{"compound": "cubic AlB₃N₄", "space_group": "P4̄3m, #215", "system": "under +1.12% shear between [110] and [001]", "method": "PBEsol", "calculated energy band gap [eV]": 3.41}
{"compound": "TiSiO4", "space_group": "I-4", "system": "on the lattice of GeSiO4", "method": "PBE", "calculated energy band gap [eV]": 4.46}
{"compound": "antifluorite Li₂Se", "method": "GW (G0W0 from PBE)", "calculated energy band gap [eV]": 4.40}
{"compound": "NiCu3", "space_group": "Pm-3m", "method": "PBEsol", "calculated energy band gap [eV]": 0.00, "experiment": "Cu0.75Ni0.25 (alloy, Fm-3m): band gap 0 eV (metallic, no gap)"}
{"compound": "tetragonal CaCuO₂", "space_group": "P4/mmm, #123", "system": "(100) biaxial strain, ε = +1%", "method": "PBE+D3(BJ)", "calculated energy band gap [eV]": 0.00, "experiment": "unstrained CaCuO2 (P4/mmm): band gap 1.5 eV"}
{"compound": "tetragonal Al₂BAs₃", "space_group": "I4̄m2, #119", "system": "(110) biaxial strain, ε = -0.5%", "method": "LDA", "calculated energy band gap [eV]": 0.60}
{"compound": "MgZnO2", "space_group": "R-3m", "system": "+3% biaxial strain in the (0001) plane", "method": "HSE06@PBE", "calculated energy band gap [eV]": 4.15, "experiment": "Mg0.5Zn0.5O (alloy): band gap 4.5 eV (film)"}
{"compound": "NaTlO2", "space_group": "R-3m", "system": "at 1.5 GPa", "method": "MS2", "calculated energy band gap [eV]": 0.81}
{"compound": "cubic PtCu₃", "space_group": "Pm3̄m, #221", "method": "RPBE", "calculated energy band gap [eV]": 0.00, "experiment": "band gap 0 eV (ordered L1_2, metallic, no gap)"}
{"compound": "cubic KNa₂Sb", "space_group": "Fm3̄m, #225", "system": "at p = 1.5 GPa", "method": "GW (G0W0 from PBE)", "calculated energy band gap [eV]": 1.95, "experiment": "KNa2Sb (cubic, Fm-3m): band gap 1.0 eV (p-type photocathode)"}
{"compound": "Zn2Pb", "space_group": "Fm-3m", "method": "LDA", "calculated energy band gap [eV]": 0.00}
{"compound": "rock-salt CaS", "space_group": "Fm-3m", "method": "PBE0", "calculated energy band gap [eV]": 4.27, "experiment": "band gap 4.43 eV (roughly, an indirect gap between Γ and X, at an unstated temperature)"}